Simulation summary

According to CHGNet 0.3.0 (machine-learned potential), fluorite-type LuH$_2$ (-1% biaxial strain in the (111) plane) (remark: without LO-TO splitting) has a highest-frequency Γ mode without LO–TO splitting of 751 cm^-1. Measurements on unstrained LuH2 (Fm-3m) find a highest zone-centre phonon of 1200 cm⁻¹ (powder, Raman spectroscopy).
According to DFT-PBE, K2BrI (P4/mmm) (+2.25% shear strain between [100] and [001]) (remark: without LO-TO splitting) has a highest-frequency Γ mode without LO–TO splitting of 132 cm^-1.
According to DFT-PBEsol, dolomite-type BaB$_2$TiO$_6$ (R$\bar{3}$, No. 148) (+3% uniaxial strain along [0001], other dimensions held) (remark: without LO-TO splitting) has a highest-frequency Γ mode without LO–TO splitting of 1201 cm^-1.
At the PET-OMAD-S (machine-learned potential) level, Pb$_6$SSe$_2$Te$_3$ (C2, No. 5) (remark: without LO-TO splitting) shows a highest-frequency Γ mode without LO–TO splitting of 146 cm^-1.
At the DFT-PBEsol level, TiAl (P4/nmm, No. 129) (remark: without LO-TO splitting) shows a highest-frequency Γ mode without LO–TO splitting of 281 cm^-1.
According to DFT-PBEsol, AlN (remark: without LO-TO splitting) has a highest-frequency Γ mode without LO–TO splitting of 715 cm^-1. In experiments on AlN (F-43m), the highest zone-centre phonon is 646 cm⁻¹ (film, infrared spectroscopic ellipsometry).
At the DFT-PBEsol level, SnSiC2 (P-4m2) (+3% biaxial strain in the (110) plane, other dimensions held) (remark: without LO-TO splitting) shows a highest-frequency Γ mode without LO–TO splitting of 657 cm^-1.
At the PET-OMat-S (machine-learned potential) level, AlSb (F-43m) (at 3 GPa) (remark: without LO-TO splitting) shows a highest-frequency Γ mode without LO–TO splitting of 324 cm^-1. In the lab, AlSb (F-43m) at ambient pressure shows a highest zone-centre phonon of 319 cm⁻¹ (infrared reststrahlen reflectivity).
According to PET-OMAD-S (machine-learned potential), Au$_4$InAg (R3, No. 146) (remark: without LO-TO splitting) has a highest-frequency Γ mode without LO–TO splitting of 152 cm^-1.
At the DFT-PBEsol level, Al$_2$NP (R3m, No. 160) (-2.4% biaxial strain in the (0001) plane) (remark: without LO-TO splitting) shows a highest-frequency Γ mode without LO–TO splitting of 642 cm^-1.
At the Tersoff (force field) level, Ge7Si (Pmm2) (+1.5% biaxial strain in the (100) plane) (remark: without LO-TO splitting) shows a highest-frequency Γ mode without LO–TO splitting of 409 cm^-1.
At the SevenNet-0 (machine-learned potential) level, Ti$_4$TaCN$_4$ (Imm2, No. 44) (remark: without LO-TO splitting) shows a highest-frequency Γ mode without LO–TO splitting of 591 cm^-1.
At the DFT-PBEsol level, LiAlS$_2$ (P3m1, No. 156) (remark: without LO-TO splitting) shows a highest-frequency Γ mode without LO–TO splitting of 563 cm^-1.
According to SevenNet-l3i5 (machine-learned potential), CoPtNi$_2$Al$_4$ (I4/mmm, No. 139) (remark: without LO-TO splitting) has a highest-frequency Γ mode without LO–TO splitting of 362 cm^-1.
According to DFT-r2SCAN, Al4Sb3P (P-43m) (remark: without LO-TO splitting) has a highest-frequency Γ mode without LO–TO splitting of 364 cm^-1.
At the MACE-MPA-0 (machine-learned potential) level, AlInO3 (R3c) (-3% uniaxial strain along [11-20]) (remark: without LO-TO splitting) shows a highest-frequency Γ mode without LO–TO splitting of 667 cm^-1.
According to DFT-PBE, Sn$_3$N$_4$ (P31c, No. 159) (remark: without LO-TO splitting) has a highest-frequency Γ mode without LO–TO splitting of 728 cm^-1.
At the LAK level, alpha-Sn (remark: without LO-TO splitting) shows a highest-frequency Γ mode without LO–TO splitting of 180 cm^-1. Measurements on Sn (alpha (diamond cubic), Fd-3m) find a highest zone-centre phonon of 196.7 cm⁻¹ (film, 300 K, Raman mapping).
According to MACE-MPA-0 (machine-learned potential), HfPtP2Cl2 (P2/m) (remark: without LO-TO splitting) has a highest-frequency Γ mode without LO–TO splitting of 329 cm^-1.
At the PET-MAD-S 1.6 (machine-learned potential) level, Na$_3$RbF$_4$ (Cmmm, No. 65) (remark: without LO-TO splitting) shows a highest-frequency Γ mode without LO–TO splitting of 334 cm^-1.
At the PET-MAD-S 1.6 (machine-learned potential) level, SrCd$_2$As$_2$ (P$\bar{3}$m1, No. 164) (remark: without LO-TO splitting) shows a highest-frequency Γ mode without LO–TO splitting of 160 cm^-1.
According to PET-OMat-S (machine-learned potential), CuAl$_3$ (P4/mmm, No. 123) (remark: without LO-TO splitting) has a highest-frequency Γ mode without LO–TO splitting of 289 cm^-1.
According to DFT-PBEsol, a two-dimensional crystal of TiSSe (remark: without LO-TO splitting) has a highest-frequency Γ mode without LO–TO splitting of 371 cm^-1.
According to DFT-r2SCAN, L12 Cu$_3$Ag (-1% biaxial strain in the (001) plane) (remark: without LO-TO splitting) has a highest-frequency Γ mode without LO–TO splitting of 234 cm^-1.
At the PET-OMat-S+D3(BJ) (machine-learned potential) level, WMoSe$_3$Te (P3m1, No. 156) (remark: without LO-TO splitting) shows a highest-frequency Γ mode without LO–TO splitting of 341 cm^-1.
At the DFT-PBE level, YBiO$_4$ (I4$_1$/amd, No. 141) (remark: without LO-TO splitting) shows a highest-frequency Γ mode without LO–TO splitting of 660 cm^-1.
According to PET-OMAD-S (machine-learned potential), Li$_2$VNbO$_6$ (R3, No. 146) (remark: without LO-TO splitting) has a highest-frequency Γ mode without LO–TO splitting of 876 cm^-1.
According to SevenNet-l3i5 (machine-learned potential), Al$_2$GaAs$_3$ (I$\bar{4}$m2, No. 119) (remark: without LO-TO splitting) has a highest-frequency Γ mode without LO–TO splitting of 365 cm^-1.
At the MACE-MPA-0 (machine-learned potential) level, Bi$_2$ScAlO$_6$ (C2/m, No. 12) (remark: without LO-TO splitting) shows a highest-frequency Γ mode without LO–TO splitting of 704 cm^-1.
According to MACE-MPA-0 (machine-learned potential), FeCo2MnNi4 (P-4m2) (remark: without LO-TO splitting) has a highest-frequency Γ mode without LO–TO splitting of 259 cm^-1.
At the r2SCAN+D4 level, Cd2ZnS3 (Imm2) (at 3 GPa) (remark: without LO-TO splitting) shows a highest-frequency Γ mode without LO–TO splitting of 340 cm^-1.
At the DFT-PBE level, B$_2$NP (R3m, No. 160) (remark: without LO-TO splitting) shows a highest-frequency Γ mode without LO–TO splitting of 975 cm^-1.